DFT results

HSE06 hybrid DFT gives Gd2NCl2 (space group P-3m1) a computed electronic band gap of 0.00 eV.
DD-RSH-CAM with spin-orbit coupling predicts that BaGa2As2 (space group P21/c) has a computed electronic band gap of 1.69 eV.
HSE06 hybrid DFT predicts that stannite Cu2MgSnSe4 has a computed electronic band gap of 0.96 eV.
DD-r2SCANH with spin-orbit coupling gives Ca4ZnO5 (space group R-3m, no. 166) a computed electronic band gap of 6.26 eV.
HSE06 hybrid DFT gives Sr24Nb15O60(AsO4) (space group R3m, no. 160) a computed electronic band gap of 5.83 eV.
HSE06 hybrid DFT gives InAsTe3 (space group R3m, no. 160) a computed electronic band gap of 0.41 eV.
r2SCAN meta-GGA gives Ag24Mg7ScF48 (space group P-1, no. 2) a computed electronic band gap of 0.00 eV.
HSEsol predicts that PdSe2 (space group C2/c) has a computed electronic band gap of 0.73 eV. In the lab, PdSe2 (Pbca) shows a band gap of 0.4 eV (thermal gap).
r2SCAN meta-GGA gives Ce2ThB6C3 (space group R-3m, no. 166) a computed electronic band gap of 0.00 eV.
r2SCAN meta-GGA predicts that AgZn2InS4 (space group I-4, no. 82) has a computed electronic band gap of 1.43 eV. When Ag0.5In0.5ZnS2 (alloy) is measured, the optical gap is 1.95 eV (solid solution of ZnS and AgInS2).
HSE06 hybrid DFT gives AlS (space group R3m) a computed electronic band gap of 2.15 eV.
HSE06 hybrid DFT predicts that Ag(SO2)(AsF6) (space group P21/c, no. 14) has a computed electronic band gap of 4.33 eV.
r2SCAN meta-GGA gives Zr27BC27 (space group P3m1, no. 156) (without spin polarization) a computed electronic band gap of 0.00 eV.
r2SCAN meta-GGA predicts that Lu2Si2O7 (space group P43212, no. 96) has a computed electronic band gap of 5.88 eV. Experiment gives Lu2Si2O7 (C2/m) an optical gap of 7.15 eV (10 K, exciton peak in synchrotron VUV luminescence excitation).
r2SCAN+rVV10 predicts that Ag3InBi2 (space group Cmcm) has a computed electronic band gap of 0.00 eV.
r2SCAN meta-GGA predicts that PdCu6 (space group R-3m, no. 166) has a computed electronic band gap of 0.00 eV.